Simulation summary

| compound | symmetry | case | method | volume [Å³ per atom] | measured |
|---|---|---|---|---|---|
| orthorhombic AgCuLa2O8Sr2 | Amm2 | - | r2SCAN meta-GGA | 13.9 | - |
| tetragonal Ge2RuZr2 | P4/mbm | - | HSEsol | 16.9 | - |
| tetragonal AlMgScTe4 | I-4 | -1% uniaxial strain parallel to [110] | SevenNet-0 (machine-learned potential) | 34.8 | - |
| Ti | P6/mmm | - | DFT (PBEsol) | 16.5 | Ti (P63/mmc): volume = 17.64 Å³/atom (diffraction) |
| trigonal CdHgSeTe | P3m1 | - | PBEsol0 | 30.9 | - |
| C6H4BrAsO2 | P1 | at 2 GPa | HSE06+D3 | 12.2 | - |
| cubic BaPdZn3 | Pm-3m | under 6 GPa pressure | HSEsol | 21.2 | - |
| tetragonal Au5PZn | P4/mmm | - | r2SCAN meta-GGA | 17.5 | - |
| triclinic C8H8O2Te2 | P-1 | ε_biax = -1% in the (001) plane | rVV10 | 11.3 | - |
| trigonal BeSeTeZn | P3m1 | - | HSE06 hybrid DFT | 22.8 | - |
| TiZnMg2 | P4/mmm | - | DFT (PBEsol) | 17.5 | - |
| trigonal CrMo2N4Ta | P-3m1 | - | optB88-vdW | 9.9 | - |